First-principles data

* Na2TaVS4 (P-6m2): r2SCAN (remark: doubtful: the cell isn't fully relaxed) volume 17.0 Å^3/atom
* AsHf6P2 (P-62m, hexagonal): r2SCAN volume 18.3 Å^3/atom
* Cd5STe5Zn (P3m1, trigonal): Stillinger-Weber (force field) volume 31.3 Å^3/atom
* L12 FeNi3 (Pm-3m, cubic): rMS-RPBEl volume 10.8 Å^3/atom; vs observed: volume = 11.14 Å³/atom (diffraction)